When neutral Al_In in InAl3P4 in Pc (calculated in a cell of 32 atoms) is calculated with TPSS, the calculated maximum bandgap in the neighbourhood of the Fermi energy is 1.945 eV and the calculated HOMO-LUMO gap is 1.945 eV.

When a (1 1 0)-oriented MoPtPdNi surface in P4mm (7.7 Å slab) is calculated with HSE (remark: doubtful: it includes the strain energy of another functional's geometry), the surface energy is 2.3 J/m^2.

We ran r2SCAN+D3(BJ) on neutral Hf_i in Hf2NbS3Te3 in P3m1 (calculated in a cell of 36 atoms) and found that its average DOS within approximately ±0.4 eV of the Fermi level is 0.309 states/eV per atom.

When Cd3S2Te in P63mc is calculated with Stillinger-Weber (force field), the average volume per atom is 28 Å3/atom.

When a neutral Nb vacancy in TaNbPd in P4/nmm (24-atom cell) is calculated with HSE, the average DOS within approximately ±0.4 eV of the Fermi level is 0.579 states/eV per atom.

We ran r²SCAN on Zn_Ga (site 2 of 2) in In3GaO6 in R-3 (1 of 4 replaced) and found that its M_tot per cell is 1 Bohr magnetons and its maximum spin magnetic moment on a single atom is 0.125 Bohr magnetons.

When neutral Sc_Au (site 1 of 2) in ScAuO3 in Cmmm (calculated in a cell of 30 atoms) is calculated with r²SCAN, the mean outward displacement of first-shell atoms from the defect site is 0.037 Å and the maximum change in position of a host atom is 0.332 Å.

When Sn_Ge in Y4Ir7Ge6 in Im-3m (16.7% Sn doping) is calculated with r2SCAN+SOC, the average DOS within approximately ±0.4 eV of the Fermi level is 0.353 states/eV per atom.

We ran r2SCAN+D3(BJ) on Bi2OS2 in C2/m and found that its calculated E_g^dir is 1.790 eV. As measured, Bi2OS2 (P4/nmm) has an optical gap of 0.99 eV (from a Tauc plot that assumes a direct transition, at an unstated temperature, by diffuse reflectance, on a powder).

We ran GGA-PBEsol on a (0 1 0)-oriented WAs2 surface in Cmc21 (5.9 Å slab) and found that its surface energy is 1.1 J/m^2.

When a (1 0 0)-oriented MgGaNO surface in Pca21 (14.0 Å slab) is calculated with GGA-PBEsol, the calculated energy band gap is 1.7 eV.

When neutral V_Zr (next to 6 Se) in ZrPtSe2Te2 in P3m1 (calculated in a cell of 36 atoms) is calculated with rVV10, the average DOS within approximately ±0.4 eV of the Fermi level is 0.411 states/eV per atom.